Calculated properties

Formula; Symmetry; Case; Theory; Remark; Result; experiment
Fe2CoNi3B6; Amm2; -; DFT (PBEsol); -; enthalpy of formation -0.4 eV atom⁻¹; -
colquiriite-type CrCaLiF₆; -; shear strain of +6.75% between the [1-100] and [0001] directions; HSE06 hybrid DFT; -; largest on-site spin moment 2.876 μ_B; -
La-Ga compound LaGa₂; P6/mmm; biaxially strained by +1% in the (0001) plane; DFT (PBE); -; V/N 24 Å³/atom; unstrained LaGa2 (P6/mmm): volume = 23.71 Å³/atom (diffraction)
GeSi₈C₃; Cm; -; PET-MAD-S 1.6 (machine-learned potential); without LO-TO splitting; highest Γ-point phonon frequency 787 cm-1; -
ordered W₀.₅Mo₀.₅O₃; P2₁/m; -; rev-vdW-DF2; -; electron band mass 0.51 mₑ; -
Ga5InP4As2; Cm; -; DFT (PBE); -; hole effective mass (harmonic mean over directions) 0.179 mₑ; -
Hf-Nb-Re compound HfNbRe₂; C2/m; -; DFT (PBE); -; "DOS within ~0.2 eV of EF 0.539 states/eV per atom; avg. Fermi velocity vF 5.996 10⁵ m/s"; -
sodium antimonide NaSb; P4/mmm; biaxially strained by -1% in the (001) plane; PET-OMat-S (machine-learned potential); -; V/N 26 Å³/atom; unstrained NaSb (P21/c): volume = 29.80 Å³/atom (diffraction)
ordered Sn₀.₅Si₀.₅O₂; C2; -; DFT (PBE); -; calculated energy band gap 2.4 eV; -
cadmium difluoride; -; two-dimensional (2D) nanosheet, +3.2% uniaxial strain along the shortest lattice vector, other dimensions fixed; RPBE; without LO-TO splitting; highest Γ-point phonon frequency 306 cm-1; -
niobium monophosphide; I4₁md; -; MACE-MPA-0 (machine-learned potential); -; "C44 97.81 GPa; Voigt-Reuss-Hill Poisson ratio ν_VRH 0.271; isotropic aggregate VP 7.242 km/s; polycrystalline shear wave velocity 4.058 km/s; Debye temperature from elastic wave velocities 538.8 K"; C44 = 109 GPa (tetragonal non-centrosymmetric, single crystal, 77 K, ultrasound pulse-echo)
4H-ZnS; P63mc; -4.5% biaxial strain in the (0001) plane; DFT (PBE); -; "lowest optical phonon frequency at Γ (imaginary shown as negative) 51.47 cm-1; relative permittivity εr (electronic contribution, averaged over directions) 5.954; zero-frequency electronic refractive index (directional average) 2.440"; "unstrained ZnS (phase not stated): refractive index = 2.356 (Ag-activated); unstrained ZnS (zincblende, F-43m): electronic permittivity = 5.14"